Computed values

GGA-PBE predicts that C15 NbCo2 has a volume of 12.7 Å³ per atom. Experimentally, it has a volume of 12.95 Å³/atom (diffraction).
MACE-MPA-0 (machine-learned potential) predicts that Pd3Ru2PtSi3 [Amm2] has a volume of 14.2 Å³ per atom.
GFN1-xTB (tight binding) predicts that AlIn2Ga3N6 [Cm] (uniaxial [100] strain of +0.5%) has a volume of 14.2 Å³ per atom.
GGA-PBEsol gives TiYAl2O6 [P4/mmm] a volume of 9.6 Å³ per atom.
r²SCAN predicts that Si5CGe4 [R3m] has a volume of 19.1 Å³ per atom.
GGA-PBEsol gives InGaNSb [P3m1] ((0001)-plane biaxial strain: +1%) a volume of 21.7 Å³ per atom.
GGA-PBE predicts that L10 NiZn [P4/mmm] has a volume of 12.1 Å³ per atom. When it is measured, the volume is 12.19 Å³/atom (diffraction).
MACE-MPA-0 (machine-learned potential) predicts that Sc2GaAlO6 [Cm] (-2% uniaxial strain along [010]) has a volume of 11.2 Å³ per atom.